First-principles data

## Ag2CrGaO4 (space group C2/m)
MACE-MPA-0 (machine-learned potential) results
volume per atom: 13 Å³ per atom

## Co3Ru (space group P-6m2)
BEEF-vdW results
DOS near E_F (about ±0.2 eV): 1.134 states/eV per atom
Fermi-surface average of v_F: 3.021 10⁵ m/s
spin polarization ratio near the Fermi energy: -22.53 %
largest atomic spin magnetic moment: 1.706 μB

## BaCuZn3 (space group Pm-3m)
LDA+SOC results
volume per atom: 20 Å³ per atom

## ordered Sc0.2In0.4Al0.4N (space group R3m)
DFT-HSE06 results
computed bandgap: 1.9 eV

## MnFe5Pd2 (space group I4/mmm)
LAK results
computed bandgap: 0.0 eV

## InMnVF6 (space group P-31c)
DFT-PBEsol results
volume per atom: 16 Å³ per atom

## TaReGe (space group P-62m), fixed TaCrGe cell
DFT-PBEsol results
computed bandgap: 0.0 eV

## IrPd2AgO6 (space group R3)
DFT-PBEsol results
DOS near E_F (about ±0.2 eV): 0.643 states/eV per atom

## Sn6NO (space group R-3)
DFT-HSE06 results
DOS near E_F (about ±0.2 eV): 0.493 states/eV per atom

## HgInSb (space group C2/m)
DFT-PBEsol results
mean distance d_avg of the 6 nearest atoms from the In site: 3.062 Å

## titanium diselenide (space group P63mc), pressure: 2 GPa
rev-vdW-DF2 results
volume per atom: 21 Å³ per atom
experimental value: TiSe2 (P-3m1) at ambient pressure: volume = 21.80 Å³/atom (diffraction)

## MgLa2FeO6 (space group C2/m), pressure: 6 GPa
WC results
DOS near E_F (about ±0.2 eV): 0.509 states/eV per atom
spin polarization ratio near the Fermi energy: -100 %
largest atomic spin magnetic moment: 1.617 μB

## WRu6 (space group Immm)
DFT-r2SCAN results
D_calc: 13.31 g/cm3
average nearest-neighbour interatomic distance: 2.567 Å
lattice parameter along the a axis: 2.695 Å
cell parameter along the b axis: 4.188 Å
lattice constant c: 17.48 Å
mean distance d_avg of the 8 nearest atoms from the Ru site: 2.662 Å

## RuAl2 (space group I4/mmm), +1% axial strain in the [001] direction
DFT-r2SCAN results
volume per atom: 14 Å³ per atom

## As4TeO7 (space group P-1)
HSE06+D3(BJ) results
computed bandgap: 2.5 eV

## CaNiCl6 (space group R-3)
DFT (LDA) results
average electron effective mass: 2.35 m_0

## trizinc diantimonide (space group R-3c)
DFT-HSE06 results
DOS near E_F (about ±0.2 eV): 0.055 states/eV per atom

## L12 Au3Cu, biaxially strained by -1% in the (111) plane
DFT-PBEsol results
volume per atom: 16 Å³ per atom
experimental value: unstrained Au3Cu (Pm-3m): volume = 17.07 Å³/atom (diffraction)

## CsCl-type VRu, initialized in the P4/mmm phase
WC results
computed bandgap: 0.0 eV
experimental value: band gap = 0 eV (CsCl type, a metal, no gap)

## Bi2TeO6 (space group Aea2)
DSH results
absorption edge at α = 10 μm⁻¹: 4.572 eV
optical reflectivity at a wavelength of 589 nm: 14.23 %
n at 589 nm: 2.212
k (589 nm): 0.000
n at 193 nm: 2.954
k (193 nm): 0.567

## AgAuGa2O4 (space group C2)
r2SCAN+D3(BJ) results
hole effective mass (harmonic mean over directions): 1.002 m_0

## Ba4Cu (space group Fdd2)
MACE-MPA-0 (machine-learned potential) results
incompressibility: 9 GPa

## Ti2TaRh (space group Ama2)
DFT-r2SCAN results
D_calc: 9.807 g/cm3
average nearest-neighbour interatomic distance: 2.592 Å
lattice parameter along the a axis: 5.042 Å
cell parameter along the b axis: 7.150 Å
lattice constant c: 7.132 Å
mean distance d_avg of the 12 nearest atoms from the Rh site: 2.821 Å

## ZrFeSb (space group P63mc)
DFT-HSE06 results
computed bandgap: 0.0 eV

## Fe5Ni4Si3 (space group Imm2), Imm2 ordering, 50% unlike pairs
DFT-PBEsol results
DOS near E_F (about ±0.4 eV): 0.787 states/eV per atom
spin polarization ratio near the Fermi energy: -24.35 %
largest atomic spin magnetic moment: 2.518 μB
energy relative to the Imm2 ordering with 67% unlike pairs: -17.63 meV per atom

## Mg2LaZnAs3 (space group P63/mmc), fixed Mg2LaZnP3 cell
DFT-HSE06 results
average electron effective mass: 0.38 m_0

## CaBiF6 (space group C2/m)
RPA@r2SCAN results
E_form: -2.7 eV per atom

## InAl2NAs2 (space group P3m1)
PBEsol+D3(BJ) results
remark: doubtful: it includes the strain energy of another functional's geometry
E_form: -0.1 eV per atom

## ordered Hf0.25Zr0.75Se3 (space group Cm)
r2SCANh results
computed lowest direct bandgap: 1.504 eV

## B8 barium oxide
DFT-r2SCAN results
median of the energy distribution of optical transitions: 8.052 eV

## lanthanum fluoride (space group P63/mmc)
LAK results
remark: doubtful: it includes the strain energy of another functional's geometry
E_form: -4.7 eV per atom
experimental value: LaF3 (P-3c1): formation enthalpy = -1732 kJ/mol

## FeIr3 (space group I4/mmm)
HSE03 results
computed bandgap: 0.0 eV